Computed values

K2SrMgP2 [P-4m2] | PET-MAD-S 1.6 (machine-learned potential) | c44: 9.27 GPa | Poisson's ratio (Hill): 0.278 | polycrystalline longitudinal sound velocity: 4.491 km s⁻¹ | transverse wave speed cT in a polycrystalline solid: 2.489 km s⁻¹ | θD from elastic constants: 264.8 K
Co4P4Se3S [R3] | DFT (PBEsol) (remark: doubtful) | static dielectric constant: 29.9
ScGaN2 [Pmc21], on the lattice of ScAlN2 | DFT (PBEsol) (remark: doubtful) | mean bond length between the Ga site and its 4 nearest neighbours: 1.983 Å
Ga4BSb5 [Imm2] | DFT (PBEsol) | bulk modulus: 58 GPa
Sn3Se4Te2 [P-3m1], -0.8% uniaxial strain along [11-20] | r2SCAN+D3(BJ) | average transverse strain: 0.284 %
TaZrC2 [Pmmn], on the lattice of TaNbC2 | DFT-LDA | density of states within about 0.2 eV of the Fermi energy: 0.263 states/eV per atom
AuTaF6 [P4_2/mcm] | r2SCAN meta-GGA | volume per atom: 15.1 Å³ per atom
MgY3O [Pmmm] | DFT (PBEsol) | volume per atom: 22.4 Å³ per atom
Zn4Si [I4/m], on the lattice of Al4Si | HISS | density of states within about 0.2 eV of the Fermi energy: 0.266 states/eV per atom
ZrNH [F-43m] | DFT (PBEsol) (remark: without LO-TO splitting) | highest phonon wavenumber at q = 0 (without LO–TO splitting): 1139 cm⁻¹
Cu2As [Fm-3m] | HSE06 hybrid DFT | density of states within about 0.2 eV of the Fermi energy: 0.330 states/eV per atom | average band velocity magnitude at EF: 9.490 10⁵ m/s
MgCuPd2 [P4/mmm] | r2SCAN meta-GGA | volume per atom: 14.2 Å³ per atom
B8 aluminium arsenide, +1.2% biaxial strain in the (0001) plane | GFN1-xTB (tight binding) (remark: doubtful: it relaxed to a cell whose proportions differ from the given one's by over 8%) | volume per atom: 17.0 Å³ per atom [experimental value: unstrained AlAs (F-43m): volume = 22.67 Å³/atom (diffraction)]
NaHS [I4/m], +1.2% biaxial strain in the (001) plane | G0W0+BSE | index of refraction n at a wavelength of 589 nm accounting for electron-hole attraction: 1.954
PbCd3TeSSe2 [Cm] | DFT (PBEsol) | θD from elastic constants: 145.4 K
B2 PtAl | DFT-LDA | volume per atom: 14.1 Å³ per atom